Relaxed structures from a DFT study of interstitial Fe in ZrO2 (Pca21)

They can include metastable forms and reference structures, such as a clean host or a free molecule. Learned potentials proposed many of the starting structures, and made any amorphous part.

A periodic cell (FeO64Zr32, charge -2), relaxed in DD-RSH-CAM with forces of up to 0.12 eV/Å left:
97
Lattice="10.5722 0 0 5.2861 -10.1442 0 5.2861 0 -10.1948" pbc="T T T"
Zr 10.741 -8.926 -10.151
Zr 10.733 -3.858 -10.183
Zr 15.946 -8.866 -10.095
Zr 8.063 -1.168 -10.11
Zr 13.362 -1.17 -10.143
O 12.032 -5.201 -9.024
O 17.33 -5.146 -8.987
O 14.699 -4.83 -9.008
O 14.714 -10.062 -8.881
O 19.952 -9.91 -8.883
O 9.346 -4.87 -8.919
O 6.715 -0.095 -8.901
O 12.034 -0.144 -8.876
O 14.026 -7.466 -8.769
O 8.588 -7.271 -8.388
O 11.314 -2.855 -8.408
O 6.031 -2.792 -8.42
O 8.647 -2.218 -8.362
O 13.984 -2.174 -8.416
O 16.537 -7.92 -8.336
O 11.337 -7.837 -8.294
Fe 12.743 -6.489 -7.746
Zr 18.283 -8.938 -7.606
Zr 10.216 -6.246 -7.61
Zr 15.406 -6.238 -7.565
Zr 7.714 -3.882 -7.643
Zr 13.124 -3.938 -7.624
Zr 5.109 -1.154 -7.628
Zr 10.425 -1.222 -7.619
Zr 13.069 -8.912 -7.43
O 11.778 -5.308 -6.458
O 6.482 -5.237 -6.388
O 9.094 -4.89 -6.367
O 9.104 -9.956 -6.343
O 14.455 -9.995 -6.295
O 14.548 -4.682 -6.254
O 6.477 -0.198 -6.327
O 11.77 -0.185 -6.34
O 7.204 -7.957 -5.803
O 9.826 -7.278 -5.824
O 12.472 -2.866 -5.824
O 7.194 -2.846 -5.827
O 9.831 -2.228 -5.824
O 4.572 -2.137 -5.816
O 15.175 -7.288 -5.727
O 12.512 -8.174 -5.467
Zr 13.385 -6.33 -5.163
Zr 8.031 -6.242 -5.096
Zr 5.458 -3.87 -5.077
Zr 10.744 -3.881 -5.103
Zr 8.072 -1.178 -5.053
Zr 13.385 -1.204 -5.08
Zr 10.699 -8.984 -5.026
Zr 16.029 -8.984 -5.043
O 11.993 -5.232 -3.877
O 9.35 -4.891 -3.869
O 9.347 -9.989 -3.758
O 14.654 -9.989 -3.775
O 6.718 -5.213 -3.833
O 14.655 -4.927 -3.781
O 12.018 -0.163 -3.79
O 6.694 -0.216 -3.741
O 5.989 -7.929 -3.282
O 8.605 -7.259 -3.316
O 11.267 -2.858 -3.309
O 5.983 -2.837 -3.256
O 3.356 -2.229 -3.303
O 8.639 -2.201 -3.291
O 11.222 -7.955 -3.228
O 13.915 -7.297 -3.197
Zr 10.399 -6.232 -2.607
Zr 13.052 -3.9 -2.577
Zr 7.725 -3.847 -2.559
Zr 7.744 -8.932 -2.522
Zr 12.989 -8.937 -2.505
Zr 5.075 -6.272 -2.525
Zr 5.104 -1.175 -2.472
Zr 10.394 -1.183 -2.512
O 6.453 -5.182 -1.32
O 11.755 -5.211 -1.322
O 3.807 -4.89 -1.26
O 9.131 -4.855 -1.349
O 1.132 -0.109 -1.252
O 9.035 -9.971 -1.214
O 14.353 -9.965 -1.238
O 6.393 -0.104 -1.2
O 9.844 -7.259 -0.879
O 7.137 -7.861 -0.809
O 1.917 -2.805 -0.792
O 7.19 -2.808 -0.768
O 9.839 -2.182 -0.754
O 12.458 -7.903 -0.703
O 4.553 -7.249 -0.683
O 4.542 -2.205 -0.72
Zr 8.13 -6.22 -0.124
Zr 13.33 -6.225 -0.003
Zr 10.759 -3.852 -0.019

A periodic cell (FeO64Zr32, charge +2, net moment 2 μB), relaxed in DD-RSH-CAM with forces of up to 0.11 eV/Å left:
97
Lattice="10.5722 0 0 5.2861 -10.1442 0 5.2861 0 -10.1948" pbc="T T T"
Zr 16.339 -8.908 -10.154
Zr 18.715 -6.207 -10.177
Zr 10.761 -3.856 -10.179
Zr 16.047 -3.878 -10.194
Zr 13.438 -1.222 -10.171
Zr 10.701 -8.932 -10.148
Zr 8.099 -1.332 -10.141
Fe 13.753 -8.781 -9.958
O 12.279 -10.102 -8.972
O 14.898 -9.993 -8.977
O 20.102 -10.036 -8.868
O 12.061 -5.177 -8.904
O 17.349 -5.18 -8.909
O 9.419 -4.893 -8.905
O 14.702 -4.939 -8.914
O 12.224 -0.077 -8.9
O 13.906 -7.399 -8.544
O 6.107 -2.749 -8.496
O 11.295 -7.882 -8.359
O 16.683 -7.86 -8.403
O 8.698 -7.294 -8.439
O 11.353 -2.785 -8.447
O 13.999 -2.259 -8.41
O 8.71 -2.234 -8.412
Zr 18.42 -8.904 -7.554
Zr 10.406 -6.257 -7.611
Zr 15.723 -6.26 -7.635
Zr 7.79 -3.879 -7.616
Zr 13.053 -3.851 -7.599
Zr 5.134 -1.243 -7.571
Zr 10.449 -1.185 -7.619
Zr 13.004 -8.868 -7.392
O 14.374 -10.016 -6.352
O 6.447 -5.229 -6.372
O 14.401 -4.918 -6.364
O 6.427 -0.113 -6.36
O 11.735 -0.126 -6.371
O 9.092 -10.009 -6.303
O 11.745 -5.216 -6.347
O 9.09 -4.916 -6.343
O 15.023 -7.363 -5.985
O 9.782 -7.327 -5.881
O 7.155 -2.825 -5.895
O 12.455 -2.835 -5.872
O 4.522 -2.254 -5.867
O 9.824 -2.24 -5.882
O 7.157 -7.901 -5.832
O 12.396 -7.872 -5.753
Zr 15.99 -8.946 -5.104
Zr 8.089 -6.259 -5.057
Zr 13.377 -6.214 -5.056
Zr 5.443 -3.887 -5.079
Zr 10.707 -3.877 -5.064
Zr 8.085 -1.221 -5.068
Zr 13.353 -1.22 -5.063
Zr 10.671 -8.947 -5.021
O 9.356 -9.994 -3.763
O 14.666 -9.978 -3.806
O 6.739 -5.21 -3.812
O 12.025 -5.234 -3.804
O 9.389 -4.932 -3.8
O 14.67 -4.915 -3.821
O 6.732 -0.163 -3.827
O 12.002 -0.168 -3.841
O 6.022 -7.906 -3.342
O 11.304 -7.945 -3.261
O 8.681 -7.314 -3.321
O 13.982 -7.295 -3.341
O 6.031 -2.825 -3.325
O 11.319 -2.837 -3.323
O 3.392 -2.236 -3.32
O 8.678 -2.228 -3.338
Zr 7.727 -8.971 -2.626
Zr 13.096 -8.971 -2.583
Zr 7.779 -3.858 -2.556
Zr 13.055 -3.89 -2.558
Zr 5.134 -6.26 -2.53
Zr 10.425 -6.29 -2.514
Zr 5.138 -1.203 -2.524
Zr 10.426 -1.177 -2.525
O 6.506 -5.206 -1.265
O 11.777 -5.243 -1.256
O 3.858 -4.887 -1.273
O 9.155 -4.875 -1.274
O 6.511 -0.171 -1.274
O 1.13 -0.091 -1.281
O 8.994 -9.969 -1.223
O 14.396 -9.972 -1.239
O 12.595 -7.877 -0.807
O 7.215 -7.836 -0.792
O 4.607 -7.261 -0.763
O 12.48 -2.866 -0.811
O 7.219 -2.845 -0.777
O 4.563 -2.215 -0.776
O 9.867 -2.224 -0.779
O 9.862 -7.327 -0.721
Zr 8.088 -6.082 -0.012

A periodic cell (FeO64Zr32, charge +2, net moment 4 μB), relaxed in DD-RSH-CAM with forces of up to 0.17 eV/Å left:
97
Lattice="10.5722 0 0 5.2861 -10.1442 0 5.2861 0 -10.1948" pbc="T T T"
Zr 16.384 -8.935 -10.155
Zr 18.704 -6.204 -10.17
Zr 13.353 -6.072 -10.193
Zr 10.746 -3.856 -10.176
Zr 16.041 -3.881 -10.187
Zr 8.105 -1.316 -10.156
Zr 13.446 -1.232 -10.171
Zr 10.696 -8.94 -10.147
Fe 13.748 -8.749 -9.955
O 12.33 -10.053 -8.996
O 14.944 -10.028 -9.003
O 20.128 -10.054 -8.869
O 12.039 -5.182 -8.894
O 17.332 -5.181 -8.9
O 9.402 -4.891 -8.899
O 14.684 -4.926 -8.911
O 12.257 -0.066 -8.905
O 13.897 -7.347 -8.46
O 6.094 -2.752 -8.492
O 16.679 -7.863 -8.394
O 8.688 -7.295 -8.437
O 11.344 -2.793 -8.443
O 13.986 -2.265 -8.399
O 8.696 -2.233 -8.413
O 11.282 -7.874 -8.346
Zr 10.388 -6.251 -7.607
Zr 15.701 -6.268 -7.632
Zr 7.776 -3.876 -7.614
Zr 13.041 -3.861 -7.593
Zr 5.114 -1.262 -7.553
Zr 10.436 -1.202 -7.613
Zr 18.416 -8.897 -7.54
Zr 12.969 -8.833 -7.357
O 14.354 -10.015 -6.365
O 6.438 -5.237 -6.358
O 14.393 -4.916 -6.352
O 6.405 -0.106 -6.364
O 11.72 -0.134 -6.375
O 9.075 -10.025 -6.309
O 11.734 -5.225 -6.337
O 9.079 -4.916 -6.335
O 15.009 -7.364 -5.963
O 9.758 -7.336 -5.882
O 7.129 -2.822 -5.898
O 12.432 -2.844 -5.871
O 4.5 -2.264 -5.855
O 9.801 -2.247 -5.871
O 7.144 -7.91 -5.821
O 12.372 -7.873 -5.708
Zr 15.973 -8.954 -5.109
Zr 8.072 -6.261 -5.051
Zr 5.434 -3.9 -5.064
Zr 10.692 -3.885 -5.057
Zr 8.069 -1.223 -5.074
Zr 13.331 -1.23 -5.065
Zr 10.643 -8.955 -5.016
Zr 13.372 -6.209 -5.042
O 9.328 -10.005 -3.79
O 14.644 -9.985 -3.814
O 6.728 -5.222 -3.801
O 12.005 -5.246 -3.79
O 9.376 -4.943 -3.792
O 14.658 -4.927 -3.81
O 6.708 -0.171 -3.832
O 11.975 -0.187 -3.845
O 6 -7.92 -3.348
O 8.668 -7.324 -3.311
O 13.967 -7.3 -3.327
O 6.018 -2.838 -3.314
O 11.302 -2.848 -3.317
O 3.374 -2.247 -3.321
O 8.662 -2.231 -3.336
O 11.274 -7.965 -3.233
Zr 7.708 -8.992 -2.641
Zr 13.087 -8.983 -2.591
Zr 5.127 -6.278 -2.517
Zr 10.407 -6.3 -2.503
Zr 7.761 -3.86 -2.548
Zr 13.043 -3.894 -2.548
Zr 5.109 -1.198 -2.526
Zr 10.413 -1.182 -2.53
O 9.005 -10.022 -1.291
O 6.489 -5.203 -1.256
O 3.844 -4.894 -1.266
O 9.142 -4.896 -1.269
O 6.529 -0.197 -1.278
O 1.13 -0.104 -1.285
O 14.399 -9.971 -1.243
O 11.759 -5.256 -1.244
O 12.594 -7.877 -0.817
O 7.172 -7.825 -0.825
O 7.223 -2.861 -0.761
O 12.474 -2.872 -0.803
O 4.56 -2.228 -0.779
O 9.858 -2.234 -0.784
O 9.835 -7.363 -0.662
O 4.59 -7.261 -0.747

A periodic cell (FeO64Zr32, charge +4, net moment 4 μB), relaxed in DD-RSH-CAM:
97
Lattice="10.5722 0 0 5.2861 -10.1442 0 5.2861 0 -10.1948" pbc="T T T"
Zr 13.342 -6.025 -10.171
Zr 10.758 -3.829 -10.174
Zr 10.689 -8.948 -10.103
Zr 16.603 -8.837 -10.098
Zr 18.744 -6.152 -10.15
Zr 7.988 -1.444 -10.1
Zr 13.464 -1.256 -10.143
Fe 13.871 -8.808 -10.008
O 12.483 -9.902 -9.093
O 15.016 -9.886 -9.083
O 17.655 -10.141 -8.862
O 12.063 -5.145 -8.876
O 17.371 -5.105 -8.881
O 14.716 -4.996 -8.899
O 9.432 -4.865 -8.871
O 20.232 -10.123 -8.842
O 13.898 -7.491 -8.666
O 6.219 -2.59 -8.648
O 8.734 -7.318 -8.486
O 11.387 -2.724 -8.479
O 16.768 -7.774 -8.362
O 14.054 -2.344 -8.432
O 8.74 -2.199 -8.403
O 11.315 -7.855 -8.313
Zr 10.377 -6.266 -7.584
Zr 15.748 -6.239 -7.592
Zr 7.814 -3.852 -7.586
Zr 13.034 -3.845 -7.552
Zr 10.45 -1.192 -7.591
Zr 5.119 -1.329 -7.499
Zr 18.465 -8.833 -7.419
Zr 12.983 -8.77 -7.277
O 14.34 -10.048 -6.385
O 6.403 -0.075 -6.409
O 11.687 -0.088 -6.368
O 6.428 -5.219 -6.341
O 11.711 -5.22 -6.318
O 9.055 -4.933 -6.308
O 14.385 -4.94 -6.339
O 9.061 -10.066 -6.243
O 14.852 -7.459 -6.127
O 7.04 -2.769 -5.976
O 9.643 -7.423 -5.946
O 12.38 -2.819 -5.892
O 4.438 -2.318 -5.85
O 9.765 -2.28 -5.939
O 17.62 -7.863 -5.791
O 12.283 -7.843 -5.683
Zr 15.921 -8.953 -5.107
Zr 8.049 -1.235 -5.094
Zr 10.61 -8.986 -4.997
Zr 8.064 -6.262 -5.005
Zr 13.338 -6.209 -5.027
Zr 5.406 -3.906 -5.039
Zr 10.66 -3.883 -5.043
Zr 13.304 -1.263 -5.012
O 6.685 -0.198 -3.855
O 11.935 -0.183 -3.855
O 14.612 -10.002 -3.821
O 11.977 -5.27 -3.776
O 6.71 -5.209 -3.786
O 9.37 -4.97 -3.774
O 14.627 -4.93 -3.806
O 9.31 -10.017 -3.703
O 14 -7.333 -3.391
O 11.313 -2.836 -3.36
O 8.664 -2.279 -3.41
O 6 -7.909 -3.33
O 8.665 -7.345 -3.304
O 6.016 -2.837 -3.314
O 3.382 -2.264 -3.31
O 11.279 -7.979 -3.25
Zr 7.663 -9.007 -2.664
Zr 13.084 -9.002 -2.62
Zr 13.024 -3.915 -2.568
Zr 5.115 -6.269 -2.513
Zr 10.427 -6.331 -2.501
Zr 7.778 -3.867 -2.539
Zr 5.132 -1.235 -2.495
Zr 10.384 -1.191 -2.528
O 3.859 -4.872 -1.258
O 9.154 -4.92 -1.253
O 6.489 -0.155 -1.27
O 1.034 -0.074 -1.297
O 8.826 -10 -1.186
O 14.344 -9.992 -1.227
O 11.755 -5.27 -1.224
O 6.51 -5.223 -1.238
O 12.681 -7.798 -0.889
O 12.412 -2.891 -0.882
O 7.183 -2.834 -0.799
O 9.812 -2.28 -0.835
O 4.495 -2.203 -0.751
O 7.311 -7.891 -0.734
O 9.881 -7.479 -0.675
O 4.676 -7.246 -0.743
Zr 10.749 -3.89 -0.001

A periodic cell (FeO64Zr32), relaxed in DD-RSH-CAM with forces of up to 0.13 eV/Å left:
97
Lattice="10.5722 0 0 5.2861 -10.1442 0 5.2861 0 -10.1948" pbc="T T T"
Zr 16.262 -8.945 -10.16
Zr 18.718 -6.247 -10.164
Zr 16.056 -3.863 -10.165
Zr 10.708 -3.813 -10.171
Zr 13.424 -1.178 -10.187
Zr 10.887 -8.956 -10.102
Zr 8.037 -1.112 -10.128
Fe 13.832 -8.602 -10.045
O 14.724 -9.951 -8.944
O 19.949 -9.969 -8.902
O 12.013 -5.192 -8.891
O 17.328 -5.249 -8.913
O 9.394 -4.896 -8.903
O 14.658 -4.915 -8.916
O 12.086 -0.152 -8.899
O 6.587 -0.42 -8.761
O 13.89 -7.338 -8.525
O 16.639 -7.908 -8.39
O 8.664 -7.27 -8.385
O 11.297 -2.826 -8.395
O 8.657 -2.221 -8.387
O 13.942 -2.235 -8.402
O 11.263 -7.944 -8.338
O 5.973 -2.95 -8.339
Zr 12.954 -9.034 -7.645
Zr 18.395 -8.955 -7.609
Zr 10.393 -6.253 -7.605
Zr 15.692 -6.264 -7.649
Zr 7.752 -3.877 -7.626
Zr 13.042 -3.861 -7.6
Zr 5.077 -1.225 -7.604
Zr 10.397 -1.191 -7.617
O 14.379 -10.016 -6.379
O 6.45 -5.256 -6.358
O 9.096 -4.926 -6.353
O 14.38 -4.938 -6.368
O 11.742 -0.154 -6.377
O 9.101 -10.02 -6.338
O 11.736 -5.217 -6.346
O 6.439 -0.165 -6.298
O 9.824 -7.307 -5.861
O 15.105 -7.319 -5.928
O 9.839 -2.231 -5.856
O 7.208 -7.941 -5.834
O 12.462 -7.902 -5.84
O 7.194 -2.867 -5.836
O 12.472 -2.85 -5.849
O 4.529 -2.265 -5.815
Zr 16.001 -8.952 -5.126
Zr 10.746 -8.938 -5.054
Zr 8.087 -6.27 -5.079
Zr 13.375 -6.276 -5.071
Zr 5.442 -3.907 -5.072
Zr 10.72 -3.881 -5.062
Zr 8.076 -1.194 -5.085
Zr 13.377 -1.218 -5.065
O 9.384 -9.993 -3.8
O 14.682 -9.985 -3.831
O 6.766 -5.215 -3.799
O 12.043 -5.229 -3.8
O 9.4 -4.927 -3.808
O 14.694 -4.929 -3.799
O 12.015 -0.167 -3.841
O 6.759 -0.149 -3.797
O 6.024 -7.907 -3.365
O 11.327 -7.919 -3.284
O 8.703 -7.308 -3.335
O 13.981 -7.305 -3.323
O 6.016 -2.826 -3.302
O 11.304 -2.846 -3.305
O 3.371 -2.217 -3.284
O 8.671 -2.214 -3.31
Zr 13.113 -8.975 -2.555
Zr 7.744 -8.949 -2.637
Zr 5.143 -6.279 -2.502
Zr 10.429 -6.269 -2.528
Zr 13.044 -3.871 -2.509
Zr 7.762 -3.842 -2.539
Zr 5.125 -1.195 -2.523
Zr 10.42 -1.176 -2.526
O 14.421 -10.005 -1.292
O 9.07 -9.893 -1.263
O 6.459 -5.155 -1.256
O 11.765 -5.239 -1.254
O 3.835 -4.892 -1.253
O 9.136 -4.871 -1.284
O 6.526 -0.181 -1.273
O 1.203 -0.139 -1.285
O 7.204 -7.744 -0.915
O 12.564 -7.905 -0.781
O 1.891 -2.836 -0.754
O 4.539 -2.161 -0.754
O 4.606 -7.283 -0.737
O 9.854 -7.318 -0.712
O 7.203 -2.835 -0.744
O 9.855 -2.215 -0.748
Zr 8.057 -6.067 -0.001

A periodic cell (FeO64Zr32, net moment 2 μB), relaxed in DD-RSH-CAM with forces of up to 0.11 eV/Å left:
97
Lattice="10.5722 0 0 5.2861 -10.1442 0 5.2861 0 -10.1948" pbc="T T T"
Zr 16.222 -8.953 -10.157
Zr 18.695 -6.247 -10.173
Zr 16.056 -3.858 -10.173
Zr 10.713 -3.833 -10.166
Zr 13.415 -1.185 -10.182
Zr 10.798 -8.949 -10.119
Zr 8.076 -1.181 -10.139
Fe 13.741 -8.623 -10.029
O 14.701 -10.017 -8.916
O 19.951 -9.973 -8.9
O 12.019 -5.196 -8.897
O 17.316 -5.249 -8.911
O 9.391 -4.911 -8.905
O 14.657 -4.89 -8.925
O 12.078 -0.158 -8.895
O 6.635 -0.358 -8.783
O 13.91 -7.292 -8.452
O 11.269 -7.942 -8.353
O 16.627 -7.921 -8.391
O 8.66 -7.282 -8.396
O 5.993 -2.921 -8.361
O 11.306 -2.834 -8.396
O 8.668 -2.259 -8.396
O 13.948 -2.228 -8.394
Zr 15.678 -6.269 -7.654
Zr 12.974 -9.005 -7.568
Zr 18.385 -8.957 -7.608
Zr 10.398 -6.258 -7.613
Zr 7.751 -3.891 -7.622
Zr 13.047 -3.861 -7.603
Zr 5.102 -1.213 -7.617
Zr 10.406 -1.207 -7.61
O 6.449 -5.258 -6.356
O 11.741 -5.221 -6.35
O 9.099 -4.929 -6.358
O 14.392 -4.928 -6.365
O 11.746 -0.159 -6.371
O 9.107 -10.016 -6.348
O 14.387 -10.019 -6.35
O 6.445 -0.159 -6.297
O 9.824 -7.307 -5.866
O 15.107 -7.319 -5.911
O 12.475 -2.85 -5.852
O 7.206 -7.941 -5.837
O 12.459 -7.9 -5.818
O 7.199 -2.867 -5.837
O 4.542 -2.254 -5.828
O 9.838 -2.238 -5.848
Zr 16.004 -8.958 -5.119
Zr 8.087 -6.268 -5.082
Zr 13.385 -6.261 -5.069
Zr 5.447 -3.898 -5.076
Zr 10.726 -3.886 -5.061
Zr 8.079 -1.205 -5.067
Zr 13.384 -1.217 -5.078
Zr 10.731 -8.934 -5.05
O 9.378 -9.99 -3.814
O 14.684 -9.985 -3.815
O 6.765 -5.221 -3.801
O 12.048 -5.226 -3.804
O 9.401 -4.927 -3.811
O 14.702 -4.932 -3.802
O 6.754 -0.15 -3.793
O 12.021 -0.17 -3.834
O 6.023 -7.912 -3.372
O 11.321 -7.922 -3.286
O 8.694 -7.308 -3.341
O 13.981 -7.302 -3.319
O 6.022 -2.825 -3.308
O 11.308 -2.846 -3.302
O 3.38 -2.223 -3.3
O 8.675 -2.208 -3.299
Zr 7.749 -8.948 -2.644
Zr 7.757 -3.838 -2.551
Zr 13.101 -8.966 -2.547
Zr 5.148 -6.285 -2.5
Zr 10.427 -6.272 -2.521
Zr 13.056 -3.878 -2.523
Zr 5.126 -1.178 -2.521
Zr 10.431 -1.174 -2.52
O 14.424 -9.992 -1.277
O 9.116 -9.942 -1.286
O 6.469 -5.155 -1.26
O 11.766 -5.23 -1.26
O 3.836 -4.899 -1.257
O 9.142 -4.837 -1.29
O 6.533 -0.187 -1.266
O 1.212 -0.12 -1.272
O 7.134 -7.731 -0.928
O 12.532 -7.897 -0.792
O 1.9 -2.844 -0.765
O 4.554 -2.194 -0.761
O 4.567 -7.285 -0.745
O 9.832 -7.265 -0.739
O 7.212 -2.84 -0.743
O 9.87 -2.197 -0.738
Zr 8.079 -6.041 -0.014

A periodic cell (FeO64Zr32, charge +1, net moment 1 μB), relaxed in DD-RSH-CAM with forces of up to 0.12 eV/Å left:
97
Lattice="10.5722 0 0 5.2861 -10.1442 0 5.2861 0 -10.1948" pbc="T T T"
Zr 10.705 -8.935 -10.162
Zr 18.684 -6.232 -10.177
Zr 10.736 -3.861 -10.168
Zr 16.03 -3.879 -10.186
Zr 13.413 -1.209 -10.17
Zr 16.236 -8.941 -10.141
Zr 8.091 -1.294 -10.144
Fe 13.784 -8.713 -9.951
O 14.805 -10.026 -8.918
O 20.029 -10.004 -8.885
O 12.035 -5.194 -8.9
O 17.324 -5.213 -8.909
O 9.399 -4.913 -8.907
O 14.676 -4.915 -8.915
O 6.841 -0.108 -8.907
O 12.147 -0.121 -8.889
O 13.907 -7.338 -8.463
O 11.281 -7.91 -8.381
O 16.642 -7.891 -8.39
O 8.672 -7.295 -8.422
O 6.057 -2.814 -8.442
O 11.33 -2.814 -8.42
O 8.691 -2.26 -8.408
O 13.975 -2.236 -8.398
Zr 18.391 -8.931 -7.58
Zr 10.404 -6.263 -7.615
Zr 15.696 -6.26 -7.637
Zr 7.769 -3.893 -7.618
Zr 13.052 -3.858 -7.609
Zr 5.138 -1.207 -7.616
Zr 10.432 -1.201 -7.602
Zr 13.002 -8.933 -7.482
O 6.446 -5.233 -6.362
O 11.742 -5.22 -6.35
O 14.389 -4.92 -6.363
O 11.743 -0.146 -6.359
O 9.102 -10.004 -6.327
O 14.376 -10.012 -6.337
O 9.09 -4.925 -6.35
O 6.436 -0.139 -6.338
O 9.806 -7.315 -5.87
O 15.078 -7.329 -5.924
O 7.178 -2.844 -5.868
O 12.466 -2.843 -5.861
O 4.538 -2.24 -5.869
O 9.828 -2.241 -5.858
O 7.18 -7.919 -5.836
O 12.429 -7.892 -5.798
Zr 15.995 -8.953 -5.097
Zr 8.084 -6.265 -5.063
Zr 13.375 -6.242 -5.067
Zr 5.437 -3.882 -5.081
Zr 10.713 -3.889 -5.063
Zr 8.082 -1.214 -5.058
Zr 13.37 -1.212 -5.07
Zr 10.695 -8.946 -5.036
O 9.369 -9.991 -3.781
O 14.67 -9.984 -3.797
O 6.744 -5.217 -3.808
O 12.033 -5.231 -3.809
O 9.388 -4.931 -3.801
O 14.675 -4.922 -3.812
O 6.742 -0.154 -3.81
O 12.014 -0.168 -3.824
O 6.013 -7.912 -3.347
O 11.301 -7.931 -3.278
O 8.673 -7.315 -3.321
O 13.967 -7.297 -3.329
O 6.022 -2.826 -3.32
O 11.307 -2.845 -3.313
O 3.384 -2.237 -3.318
O 8.67 -2.221 -3.31
Zr 7.728 -8.961 -2.594
Zr 13.08 -8.962 -2.556
Zr 5.132 -6.266 -2.529
Zr 10.411 -6.285 -2.511
Zr 7.76 -3.857 -2.547
Zr 13.049 -3.891 -2.55
Zr 5.125 -1.195 -2.521
Zr 10.424 -1.182 -2.522
O 6.474 -5.195 -1.26
O 11.758 -5.235 -1.26
O 3.832 -4.902 -1.268
O 9.128 -4.868 -1.274
O 6.503 -0.18 -1.264
O 1.148 -0.108 -1.264
O 9.024 -10 -1.241
O 14.393 -9.977 -1.247
O 12.537 -7.888 -0.793
O 7.154 -7.806 -0.842
O 4.564 -7.277 -0.766
O 1.9 -2.861 -0.79
O 7.21 -2.847 -0.757
O 4.556 -2.227 -0.772
O 9.859 -2.214 -0.757
O 9.836 -7.295 -0.729
Zr 8.069 -6.109 -0.01

A periodic cell (FeO64Zr32, charge +1, net moment 3 μB), relaxed in DD-RSH-CAM with forces of up to 0.14 eV/Å left:
97
Lattice="10.5722 0 0 5.2861 -10.1442 0 5.2861 0 -10.1948" pbc="T T T"
Zr 10.701 -8.929 -10.162
Zr 18.674 -6.235 -10.179
Zr 10.736 -3.867 -10.166
Zr 16.035 -3.869 -10.187
Zr 13.416 -1.209 -10.17
Zr 16.221 -8.954 -10.14
Zr 8.124 -1.303 -10.133
Fe 13.676 -8.739 -9.945
O 14.84 -10.074 -8.933
O 20.055 -10.018 -8.88
O 12.037 -5.196 -8.899
O 17.32 -5.206 -8.902
O 9.398 -4.919 -8.904
O 14.679 -4.907 -8.915
O 12.165 -0.111 -8.896
O 6.917 -0.033 -8.939
O 6.072 -2.787 -8.456
O 11.295 -7.894 -8.384
O 16.637 -7.892 -8.401
O 8.677 -7.302 -8.433
O 13.92 -7.322 -8.439
O 11.34 -2.818 -8.426
O 8.705 -2.278 -8.406
O 13.978 -2.24 -8.397
Zr 18.391 -8.924 -7.581
Zr 10.406 -6.263 -7.616
Zr 15.69 -6.268 -7.638
Zr 7.771 -3.896 -7.612
Zr 13.054 -3.863 -7.608
Zr 5.129 -1.22 -7.595
Zr 10.449 -1.217 -7.594
Zr 13.016 -8.914 -7.438
O 6.444 -5.235 -6.357
O 14.396 -4.92 -6.358
O 11.746 -0.147 -6.359
O 9.098 -10.005 -6.329
O 14.382 -10.017 -6.333
O 11.743 -5.221 -6.347
O 9.091 -4.925 -6.345
O 6.435 -0.132 -6.346
O 9.796 -7.319 -5.879
O 15.064 -7.339 -5.926
O 7.173 -2.841 -5.87
O 12.461 -2.84 -5.869
O 4.534 -2.245 -5.868
O 9.825 -2.246 -5.85
O 7.175 -7.917 -5.841
O 12.416 -7.885 -5.773
Zr 15.995 -8.953 -5.1
Zr 8.08 -6.266 -5.064
Zr 13.377 -6.236 -5.059
Zr 5.443 -3.885 -5.073
Zr 10.717 -3.891 -5.058
Zr 8.083 -1.22 -5.053
Zr 13.365 -1.213 -5.073
Zr 10.684 -8.942 -5.037
O 9.362 -9.993 -3.79
O 14.67 -9.985 -3.796
O 6.745 -5.217 -3.803
O 12.035 -5.228 -3.802
O 9.392 -4.936 -3.801
O 14.68 -4.926 -3.811
O 6.733 -0.155 -3.812
O 12.012 -0.168 -3.827
O 6.011 -7.91 -3.36
O 11.29 -7.935 -3.273
O 8.673 -7.316 -3.329
O 13.964 -7.299 -3.325
O 6.029 -2.825 -3.321
O 11.309 -2.842 -3.312
O 3.389 -2.242 -3.328
O 8.671 -2.22 -3.309
Zr 7.728 -8.962 -2.609
Zr 13.073 -8.959 -2.553
Zr 5.13 -6.275 -2.52
Zr 10.406 -6.29 -2.506
Zr 7.761 -3.855 -2.544
Zr 13.054 -3.885 -2.543
Zr 5.123 -1.187 -2.521
Zr 10.427 -1.178 -2.52
O 9.055 -10.011 -1.258
O 6.472 -5.187 -1.261
O 11.75 -5.236 -1.254
O 3.827 -4.905 -1.264
O 9.133 -4.87 -1.274
O 6.504 -0.183 -1.264
O 1.152 -0.091 -1.275
O 14.395 -9.968 -1.242
O 7.106 -7.777 -0.877
O 12.511 -7.883 -0.801
O 4.54 -7.28 -0.769
O 1.904 -2.859 -0.792
O 7.218 -2.849 -0.755
O 4.565 -2.24 -0.78
O 9.864 -2.207 -0.759
O 9.793 -7.319 -0.73
Zr 8.077 -6.101 -0.01
